Simulation summary

Formula, Space group, Case, Functional, Remark, Calculated band gap [eV], expt.
xenotime YPO4, I41/amd, -, HSE06 hybrid DFT, -, 7.84, band gap 8.1 eV
Ga3BP4, R3m, "ε = +2% along [0001], all other strain components zero", evGW@r2SCAN, -, 1.82, -
ZnTe (zinc telluride), P6_422, uniaxial strain ε = -0.8% along [1-100], GW (G0W0@r2SCAN), -, 1.44, "unstrained ZnTe (cubic, F-43m): band gap 2.26 eV (300 K)"
NiAs-type AlAs, P6_3/mmc, -, PBEsol+D3(BJ), -, 0.00, "AlAs (cubic, F-43m): band gap 2.16 eV (indirect)"
Sr2CrTaO6, I4/m, -, HSE06 hybrid DFT, not the ground state, 3.76, -
In4P3Sb, I-42m, -, N12, -, 0.43, -
SbBr3, P-1, at 1 GPa, HSE06+D3(BJ), -, 3.25, -
Ti2Ni, I4/mmm, -1.2% biaxial strain in the (001) plane, HSE06 hybrid DFT, -, 0.00, -
Mg-Cu-Sn compound Mg3Cu2Sn, P4/mmm, -, HSE06 hybrid DFT, -, 0.00, -
Ba2LaNbO6 (barium lanthanum niobium oxide), C2/m, -, HISS, -, 5.32, -
K4OBrI, I4mm, -, r2SCAN meta-GGA, -, 1.58, -
weberite-type La3TaO7, -, "ε = +1% along [100], all other strain components zero", r2SCAN+D3(BJ)+SOC, -, 3.95, "unstrained La3TaO7 (orthorhombic weberite, Cmcm): band gap 4.6 eV"
MgZnO2 (magnesium zinc oxide), R3m, (0001) plane strained biaxially by -1%, HSE06@PBE, -, 3.48, "MgZnO2 (alloy, P63mc): band gap 4.5 eV (film)"
W-Mo compound W5Mo3, Pm, -, r2SCAN meta-GGA, -, 0.00, -
ZnZr3O (zinc zirconium oxide), Pm-3m, -, DFT (PBEsol), -, 0.00, -
α-SeO2, -, sheared by +2.25% between the [110] and [001] axes, HISS, -, 5.86, -
Cu3TaS3Te, R3m, -, HSE06 hybrid DFT, -, 2.51, -
Cs3Au2I (cesium gold iodide), Immm, uniaxial strain ε = -1% along [001], DFT-LDA, -, 2.68, -
InGa4AlNP5, Cm, -, HSE06 hybrid DFT, -, 0.93, -
RbLiCdTe2 (rubidium lithium cadmium telluride), I-4m2, -, DFT (PBEsol), -, 1.39, -
Mo-Al-Cu compound MoAl2Cu, P4/mmm, -, WC, -, 0.00, -
orthorhombic YInO3, -, at 6 GPa, HSE06 hybrid DFT, -, 4.56, "YInO3 (P63cm) at ambient pressure: band gap 3.8 eV (powder, diffuse reflectance edge)"
Al5As3Sb2, Imm2, "under biaxial strain of +3% in the (001) plane, other dimensions fixed", HSE06 hybrid DFT, -, 1.52, -
B2 NiMn, -, uniaxial strain ε = +4.5% along [001], HSE06 hybrid DFT, -, 0.00, "unstrained NiMn (L1_0, P4/mmm): band gap 0 eV (a metal, no gap)"